Computed values

rSCAN gives K3CoF6 (Fm-3m) ((001) biaxial strain, ε = +4.5%) a net spin moment of 0.40 μ_B/atom.

r2SCAN+rVV10 gives VMoS4 (P-6m2) (at the lattice parameters of TaMoS4) a net spin moment of 0.16 μ_B/atom.

r2SCAN meta-GGA predicts that Ti4CoNiCu2 (P4mm) ((110) biaxial strain, ε = +2.4%) has a net spin moment of 0.17 μ_B/atom.

DFT (PBE) gives Sr2RuSnO6 (C2/m) (+1% uniaxial strain along [001]) a net spin moment of 0.20 μ_B/atom.

DFT-LDA gives FeAlO3 (R-3) a net spin moment of 0.00 μ_B/atom. Experiment gives FeAlO3 (orthorhombic, Pna21) a saturation moment per atom of 0.08 μB (powder, approximate, spontaneous magnetization per Fe).

DFT (PBE) gives Fe3Ni3Si2 (Pmmm) ((100) biaxial strain, ε = -2%) a net spin moment of 0.81 μ_B/atom.

DFT (PBE) gives B2 NiMn (Pm-3m) (pressure: 4 GPa) a net spin moment of 2.16 μ_B/atom.

DFT (PBE) predicts that CaNiO2 (R-3m) has a net spin moment of 0.50 μ_B/atom.

DFT (PBE) gives TaCoCu (Cmcm) (+3% shear, axes [001] and [010]) a net spin moment of 0.22 μ_B/atom.

PW91 gives half-Heusler MnPtSn a net spin moment of 1.18 μ_B/atom. Measurements on it find a saturation moment per atom of 1.17 μB (ground state).

r2SCAN meta-GGA gives Cs2MnSe2 (Ibam) a net spin moment of 1.00 μ_B/atom.

r2SCAN meta-GGA predicts that CuMnP2O7 (P21) has a net spin moment of 0.36 μ_B/atom.

DFT (PBEsol) predicts that EuIn2As2 (P63/mmc) (under uniaxial strain of +2% in the [1-100] direction) has a net spin moment of 1.40 μ_B/atom. As measured, unstrained EuIn2As2 (P63/mmc) has a saturation moment per atom of 1.38 μB (single crystal, in a saturating field, 2 K, magnetization isotherm).

DFT (PBE) predicts that Fe2Co2N (P4/mmm) has a net spin moment of 1.57 μ_B/atom.

revPBE predicts that Sr3VO4 (Pm-3m) has a net spin moment of 0.00 μ_B/atom.

r2SCAN meta-GGA gives NaLiNi2O3 (P212121) a net spin moment of 0.00 μ_B/atom.